Calculated properties

HSE06 gives rutile MoO$_{2}$ a total magnetic moment per atom of 0.0 μB per atom.

r2SCAN predicts that Cr2Si (space group P42/mmc) has a total magnetic moment per atom of 0.0 μB per atom.

r2SCAN+rVV10 predicts that Bi2 Ta1 Ti1 (space group Cmce, No. 64) has a total magnetic moment per atom of 0.0 μB per atom.

r2SCAN+U gives Ca1 Fe1 Ni1 O6 Sm1 (space group R3, No. 146) (remark: 4f moments left out) a total magnetic moment per atom of 0.5 μB per atom.

r2SCAN+rVV10 predicts that Nb2OTe2 (space group I4/mmm) has a total magnetic moment per atom of 0.0 μB per atom.

r2SCANh gives Ir1 Na1 O2 (space group R$\bar{3}$m, No. 166) a total magnetic moment per atom of 0.0 μB per atom.

r2SCAN+rVV10 predicts that La1 O1 P1 Pt1 (space group P$\bar{1}$, No. 2) has a total magnetic moment per atom of 0.0 μB per atom.

r2SCAN+rVV10 gives As2 Sn1 V1 (space group P$\bar{1}$, No. 2) a total magnetic moment per atom of 0.0 μB per atom.

r2SCAN predicts that Ca1 Sn4 (space group P$\bar{3}$m1, No. 164) has a total magnetic moment per atom of 0.0 μB per atom.

r2SCAN predicts that YVCo3 (space group I-4m2) (remark: the magnetic order is undecided) has a total magnetic moment per atom of 0.5 μB per atom.

r2SCAN gives O2 V1 Zn1 (space group R$\bar{3}$m, No. 166) a total magnetic moment per atom of 0.0 μB per atom.

r2SCAN+rVV10 gives Bi1 Nb1 Sb2 Te6 (space group P312, No. 149) (remark: the magnetic order is undecided) a total magnetic moment per atom of 0.0 μB per atom.

r2SCAN gives Fe1 Ga1 Li1 Nb1 (space group F$\bar{4}$3m, No. 216) a total magnetic moment per atom of 0.2 μB per atom.

r2SCAN predicts that CuNiO3 (space group Imm2) (remark: the magnetic order is undecided) has a total magnetic moment per atom of 0.2 μB per atom.

r2SCAN+U+rVV10 gives Mn1 O6 Sn1 V1 (space group Pca2$_{1}$, No. 29) (remark: the magnetic order is undecided) a total magnetic moment per atom of 0.4 μB per atom.

r2SCAN+rVV10 predicts that C36 Cl32 Co3 Ni4 V9 (space group P1, No. 1) (remark: the magnetic order is undecided) has a total magnetic moment per atom of 0.2 μB per atom.

r2SCAN gives ZnAl2Se4 (space group P3m1) a total magnetic moment per atom of 0.0 μB per atom.

r2SCAN+rVV10 predicts that I7 Sc1 Te1 (space group P2$_{1}$/c, No. 14) has a total magnetic moment per atom of 0.0 μB per atom.

r2SCAN gives WMo4ReC6 (space group P-62m) a total magnetic moment per atom of 0.0 μB per atom.

r2SCAN+rVV10 predicts that NiHfS3 (space group Pnma) has a total magnetic moment per atom of 0.0 μB per atom.

r2SCAN+rVV10 gives C2 O5 Rh1 (space group Pbam, No. 55) a total magnetic moment per atom of 0.0 μB per atom.

r2SCAN predicts that AlRuO3 (space group P21/c) has a total magnetic moment per atom of 0.0 μB per atom.

r2SCAN gives Ag3ScZrTe5 (space group P21/m) a total magnetic moment per atom of 0.0 μB per atom.

r2SCAN+U+rVV10 gives Cr1 O7 Ru1 Sb1 (space group C222$_{1}$, No. 20) (remark: the magnetic order is undecided) a total magnetic moment per atom of 0.0 μB per atom.

r2SCAN predicts that Al1 C2 Sr1 (space group R$\bar{3}$m, No. 166) has a total magnetic moment per atom of 0.0 μB per atom.

r2SCAN predicts that Sb4 Sc3 Sr3 (space group C2/m, No. 12) (remark: the magnetic order is undecided) has a total magnetic moment per atom of 0.3 μB per atom.

r2SCAN gives B2 C4 Mg1 (space group C2/c, No. 15) a total magnetic moment per atom of 0.0 μB per atom.

r2SCAN+rVV10 gives Ag1 As1 Cu2 O4 (space group P$\bar{4}$2$_{1}$c, No. 114) a total magnetic moment per atom of 0.0 μB per atom.

PBEsol predicts that Co1 Fe2 Si1 (space group Cmcm, No. 63) (remark: the magnetic order is undecided) has a total magnetic moment per atom of 1.1 μB per atom. As measured, Co1 Fe2 Si1 (F-43m) has a saturation moment per atom of 1.22 μB (polycrystal, 5 K, SQUID magnetometry at 5 T).

r2SCAN predicts that WB2 (space group R-3m) has a total magnetic moment per atom of 0.0 μB per atom.

r2SCAN gives Al2 Mo1 O5 (space group P2$_{1}$/c, No. 14) a total magnetic moment per atom of 0.0 μB per atom.

r2SCAN gives rock-salt LiBr (space group Fm-3m) a total magnetic moment per atom of 0.0 μB per atom.